[r2SCAN] orthorhombic Y2Pt4NiGa3 (#21), Cd_Ga (8-fold site), 1 of 9 replaced: density of states within about 0.4 eV of the Fermi level = 0.496 states/eV per atom
[PBEsol] trigonal Sm2O2S (10-11) surface (#164), slab thickness = 5.9 Å: magnetic moment = 2.00 μB/atom
[optB86b-vdW] MnCu2Al Heusler alloy (Fm-3m): density of states within about 0.2 eV of the Fermi level = 0.353 states/eV per atom, mean Fermi velocity = 7.169 10⁵ m/s, spin polarisation near the Fermi level = -4.22 %, largest spin moment on one atom = 3.288 μB [measured: ordered moment 3.7 μB (for Mn, 77 K, neutron diffraction)]
[r²SCAN+D3(BJ)] rhombohedral ZnSb2Te (#160), I_Te, 1 of 7 replaced: lattice constant a = 4.231 Å, lattice constant c = 24.47 Å, mean distance from the doped site to its 3 nearest neighbours = 2.765 Å, change in volume per atom = 1.843 %
[r2SCAN] trigonal MgZn2O3 (10-10) surface (#164), slab thickness = 10.4 Å: ionization potential = 5.30 eV
[r2SCAN] tetragonal Cd2OTe (#122): density of states within about 0.4 eV of the Fermi level = 0.180 states/eV per atom
[r2SCAN] AuCu5Sn4Bi2 (P3m1): density of states within about 0.4 eV of the Fermi level = 0.385 states/eV per atom
[PBEsol] trigonal Fe6Co5Ni (10-10) surface (#164), slab thickness = 10.3 Å: surface energy = 2.81 J/m2
[HSE06] orthorhombic NbSn (010) surface (#63), slab thickness = 10.2 Å: work function = 4.59 eV
[r2SCAN] Ta6PdPt (Pm-3): elastic Debye temperature = 317.5 K
[vdW-DF-C09] rhombohedral ZrSHCl (#160), Cl_i×, supercell size: 28 atoms: calculated widest gap near the Fermi level = 1.889 eV, calculated gap between filled and empty levels = 0.000 eV
[LDA] rhombohedral ordered In0.875Al0.125As (#160), In_i×, 48-atom supercell, referenced to the pure elements (remark: doubtful: it includes the strain energy of another functional's geometry): formation energy = 2.25 eV
[r²SCAN+SOC] orthorhombic Cu2CdSiSe4 (#31), Bi_Si, 1 of 4 replaced (remark: doubtful: it includes the strain energy of another functional's geometry): substitution energy = 1.81 eV
[HSE06] CsF2, (001) slab, approximately 11 Å thick: work function = 7.58 eV
[r2SCAN] MgScCo4B4 (P4/mmm), Zn substituting for Mg, 1 in 4: lattice constant a = 3.456 Å, lattice constant c = 8.202 Å, mean distance from the doped site to its 16 nearest neighbours = 2.633 Å, change in volume per atom = -0.720 %
[HSE12s] tetragonal WV2O6 (100) surface (#136), slab thickness = 4.6 Å: ionization potential = 7.53 eV
[PBEsol] tetragonal WIr2Al (110) surface (#123), slab thickness = 6.0 Å: surface energy = 3.15 J/m2
[PET-OMat-S (machine-learned potential)] In3Se2S2 (C2/m): lowest optical phonon at the zone centre (negative if imaginary) = 48.85 cm⁻¹
[PBEsol] Mo2CoNi2Si4 (P-3m1) (remark: without LO-TO splitting): highest zone-center phonon = 388 cm-1
[HSE06] tetragonal Co2AgCu (100) surface (#139), slab thickness = 5.3 Å (remark: doubtful: the cells may be in different spin or electronic states, so their differences needn't come from the stated change): magnetic moment = 0.99 μB/atom
[rVV10] monoclinic Sb8Te3 (#12), S_Te (6-fold site), 1 of 9 replaced (remark: doubtful): density of states within about 0.4 eV of the Fermi level = 0.199 states/eV per atom
[r2SCAN] monoclinic Ga5N2As3 (#5), V_Ga× (site 1 of 3), supercell size: 30 atoms: calculated widest gap near the Fermi level = 0.784 eV, calculated gap between filled and empty levels = 0.000 eV
[PBEsol] monoclinic PdNiAu2Sn4 (#10), Ge_Sn (6-fold site), 1 of 16 replaced: density of states within about 0.4 eV of the Fermi level = 0.413 states/eV per atom
[PBEsol] Ti4Ga5Sn (P4/m), (110) surface, 17.9 Å film: density of states within about 0.2 eV of the Fermi level = 0.710 states/eV per atom